| Formula | Symmetry | System | Theory | B0 [GPa] | expt. |
|---|---|---|---|---|---|
| SnCdSb₂ | Pmc2₁ | - | r2SCAN+rVV10 | 44 | - |
| ThCoGa4 | Cmcm | - | r²SCAN | 109 | - |
| Fe₄SiP₃ | Pm | nonmagnetic calculation | r²SCAN | 224 | - |
| B20 cobalt monosilicide | P2₁3 | nonmagnetic calculation | r²SCAN | 247 | CoSi (P213): bulk modulus 207 GPa |
| RhTaP | Pnma | - | r²SCAN | 259 | - |
| Al₄ZnCoZr | P4/mmm | - | r²SCAN | 121 | - |
| Al₃LuO₆ | R3 | - | r²SCAN | 210 | - |
| lanarkite-type lead oxymolybdate | - | - | r²SCAN | 35 | - |
| MgGd₂Ge₂ | P4/mbm | - | r²SCAN | 75 | - |
| Ta₂CaBaO₆ | P4/mmm | - | r²SCAN | 199 | - |
| V₂O₅P | Fddd | - | GGA-PBE | 162 | - |
| CdLi₂Ge | R3̄m | - | r²SCAN | 47 | - |
| Re₂Sc | P6₃/mmc | - | GGA-PBE | 225 | - |
| Ag₂YbSrSb₂ | P3m1 | nonmagnetic calculation | r²SCAN | 49 | - |
| GaSmSb₂ | C222₁ | - | r²SCAN | 66 | - |
| Na₂SiSe₃ | Cc | - | r²SCAN | 21 | - |
| Na2ZnCl4 | Fd-3m | - | r²SCAN | 30 | - |
| K2Al2As2O7 | R-3m | - | r2SCAN+rVV10 | 60 | - |
| Co₂USi₂ | I4/mmm | - | r²SCAN | 154 | - |
| FeAl3O6 | R-3 | - | r2SCAN+U | 245 | - |
| WTi₅Si₄ | P4/mnc | nonmagnetic calculation | r²SCAN | 171 | - |
| Zr₃S₄ | Cmmm | - | r²SCAN | 103 | - |
| AlNi₃NaO₈ | P3̄m1 | - | r2SCAN+rVV10 | 89 | - |
| L21 InCu₂Sc | - | - | GGA-PBE | 97 | - |